crystal  symmetry  case  expt.  theory  remark  bulk modulus [GPa]
CdZnS2  P3m1  -  -  Stillinger-Weber (force field)  -  79
rhombohedral In2PAs  R3m  -  -  PET-MAD-S 1.6 (machine-learned potential)  -  60
cubic AuZn3  Pm-3m  in the unit cell of AuCu3  -  PET-OMAD-S (machine-learned potential)  -  218
wurtzite GaAs  P63mc  -  GaAs (F-43m): bulk modulus = 74.8 GPa  GFN1-xTB (tight binding)  -  54
tetragonal In2AsSb  P-4m2  -  -  GGA-PBEsol  -  48
trigonal ZrSiC2  P3m1  -  -  PET-MAD-S 1.6 (machine-learned potential)  doubtful: the cell is unstable against strain in DFT  165
TiGeSi2O8  Immm  -  -  rigid-ion Morse (force field)  -  281
β-Sn3N4  -  -  Sn3N4 (γ, spinel, Fd-3m): bulk modulus = 149 GPa (equation of state)  PET-MAD-S 1.6 (machine-learned potential)  -  117
Ge5Si9  R3m  -  -  Tersoff (force field)  -  89
cubic Ba2ZrNbO6  Fm-3m  -  -  GGA-PBE  -  159
hexagonal TaNbN2  P-6  -  -  SevenNet-0 (machine-learned potential)  -  285
monoclinic Mg2CdCaTe4  Cm  -  -  SevenNet-0 (machine-learned potential)  -  35